First-principles data

DFT-r2SCAN run on NiAl (space group P-6m2) finished: volume = 12.2 Å³ per atom; vs experiment: NiAl (Pm-3m): volume = 11.96 Å³/atom (diffraction)
DFT-PBEsol run on rock-salt cadmium oxide, +0.75% (111) biaxial strain finished: volume = 13.0 Å³ per atom; vs experiment: unstrained CdO (Fm-3m): volume = 12.94 Å³/atom (diffraction)
PET-OMAD-S (machine-learned potential) run on β-sodium azide finished: volume = 14.6 Å³ per atom
GFN1-xTB (tight binding) run on CuAu-ordered InGaP2 (space group P-4m2) finished: volume = 24.1 Å³ per atom
DFT-PBEsol run on ordered In0.25Al0.75As (space group P-43m) finished: volume = 24.1 Å³ per atom
DFT-PBEsol run on rock-salt VC (space group Fm-3m) finished: volume = 8.7 Å³ per atom; vs experiment: volume = 9.14 Å³/atom (diffraction)
DFT-PBE run on NbTiCN (space group P3m1) finished: volume = 10.8 Å³ per atom
PET-OMAD-S (machine-learned potential) run on α-quartz silica finished: volume = 12.9 Å³ per atom; vs experiment: volume = 12.58 Å³/atom (298 K, diffraction)